First-principles data

We ran r2SCAN on Sc3S in No. 63 (remark: the magnetic order is undecided) and found that its largest atomic moment is 0.16 μB, its magnetisation is 0.00 T, its size of the spin polarisation at Fermi level is 0.00 % and its lead of parallel spins over the best other order is -2 meV per magnetic atom. When NbCuO3F in No. 2 is calculated with r2SCAN+U, the largest atomic moment is 0.73 μB, the magnetisation is 0.00 T and the lead of parallel spins over the best other order is -2 meV per magnetic atom. We ran HSE06 on pyrochlore V2Lu2O7 in No. 227 and found that its largest atomic moment is 0.82 μB, its magnetisation is 0.19 T and its lead of parallel spins over the best other order is 5 meV per magnetic atom. As measured, it has an ordered moment of 0.97 μB (powder, for V, 5 K, SQUID saturation moment per V) and a saturation moment per atom of 0.169 μB (pyrochlore, 4.2 K). We ran r2SCAN on Co8GeSi2 in No. 71 and found that its largest atomic moment is 1.90 μB, its magnetisation is 1.00 T, its size of the spin polarisation at Fermi level is 37 % and its lead of parallel spins over the best other order is 56 meV per magnetic atom. When VCa2O3 in No. 164 is calculated with r2SCAN+U, the largest atomic moment is 2.22 μB, the magnetisation is 0.00 T and the lead of parallel spins over the best other order is -101 meV per magnetic atom. We ran r2SCAN on Hg3Gd in No. 194 and found that its largest atomic moment is 7.20 μB, its magnetisation is 0.00 T, its size of the spin polarisation at Fermi level is 0.00 % and its lead of parallel spins over the best other order is -13 meV per magnetic atom. When RuGd3O7 in No. 36 is calculated with r2SCAN (remark: the magnetic order is undecided), the largest atomic moment is 6.87 μB, the magnetisation is 0.56 T and the lead of parallel spins over the best other order is -12 meV per magnetic atom. We ran r2SCAN on GaVTiN in No. 186 and found that its largest atomic moment is 0.84 μB, its magnetisation is 0.00 T, its size of the spin polarisation at Fermi level is 0.00 % and its lead of parallel spins over the best other order is -36 meV per magnetic atom.